r2SCAN meta-GGA gives GeSi7 (P-43m) a magnetization M of 0.00 μB/atom.

r2SCAN meta-GGA gives Mn2CoAl2B2 (Cmmm) a magnetization M of 0.00 μB/atom.

r2SCAN meta-GGA predicts that Ti4CuN2 (Cmcm) has a magnetization M of 0.00 μB/atom.

r2SCAN meta-GGA predicts that Ca2Pd4Ge3 (Cmce) has a magnetization M of 0.00 μB/atom.

r2SCAN meta-GGA gives Ba5SiO4Cl6 (C2/c) a magnetization M of 0.00 μB/atom.

r2SCAN meta-GGA gives Na3VO4 (Pmn21) a magnetization M of 0.00 μB/atom.

r2SCAN meta-GGA predicts that YCuSn (P63mc) has a magnetization M of 0.00 μB/atom.

r2SCAN meta-GGA gives RbBaI3 (R-3) a magnetization M of 0.00 μB/atom.

HSE06 hybrid DFT gives α-ZnP2 a magnetization M of 0.00 μB/atom.

r2SCAN meta-GGA gives CaNi12B6 (R-3m) a magnetization M of 0.00 μB/atom.

r2SCAN meta-GGA gives Nd6UO12 (R-3) (remark: 4f moments left out) a magnetization M of 0.00 μB/atom.

HSEsol gives cubic Li3Bi (Fm-3m) a magnetization M of 0.00 μB/atom.

r2SCAN meta-GGA predicts that B4C (Cm) has a magnetization M of 0.00 μB/atom.

HSE06 hybrid DFT gives K2NiF4-type K2CoF4 a magnetization M of 0.00 μB/atom.

r2SCAN meta-GGA gives MnPtSb (F-43m) a magnetization M of 1.39 μB/atom. In experiments on it, the saturation moment per atom is 1.38 μB.

r2SCAN meta-GGA predicts that CaRh (Pm-3m) has a magnetization M of 0.00 μB/atom.

r2SCAN meta-GGA gives Li2Mg3Cl8 (C2/m) a magnetization M of 0.00 μB/atom.

r2SCAN meta-GGA gives V3WIr4 (Cmmm) (remark: the magnetic order is undecided) a magnetization M of 0.09 μB/atom.

r2SCAN meta-GGA predicts that KZnP (P63/mmc) has a magnetization M of 0.00 μB/atom.

r2SCAN+U predicts that La2Mo3O12 (C2/c) has a magnetization M of 0.00 μB/atom.

r2SCAN meta-GGA predicts that SrMg(CO3)2 (R-3) has a magnetization M of 0.00 μB/atom.

r2SCAN meta-GGA predicts that In2Ge2O7 (Fd-3m) has a magnetization M of 0.00 μB/atom.

r2SCAN meta-GGA predicts that SiF4 (F-43m) has a magnetization M of 0.00 μB/atom.

r2SCAN meta-GGA gives Sc2Se3 (Fddd) a magnetization M of 0.00 μB/atom.

r2SCAN meta-GGA gives VNiSi (Pnma) a magnetization M of 0.00 μB/atom.

r2SCAN meta-GGA predicts that Mn3Os5 (Cmmm) has a magnetization M of 0.13 μB/atom.

r2SCAN meta-GGA predicts that ZnInGaO4 (R3m) has a magnetization M of 0.00 μB/atom.

r2SCAN+U+rVV10 predicts that GaV3O9 (Cc) has a magnetization M of 0.00 μB/atom.

r2SCAN+rVV10 gives ThRhSb (F-43m) a magnetization M of 0.00 μB/atom.

r2SCAN meta-GGA predicts that Na2Sr(SO4)2 (R-3m) has a magnetization M of 0.00 μB/atom.

r2SCAN meta-GGA gives Sc3Ni4Si4 (Immm) a magnetization M of 0.00 μB/atom.

r2SCAN meta-GGA gives RbMg4Sn3 (P4/mmm) a magnetization M of 0.00 μB/atom.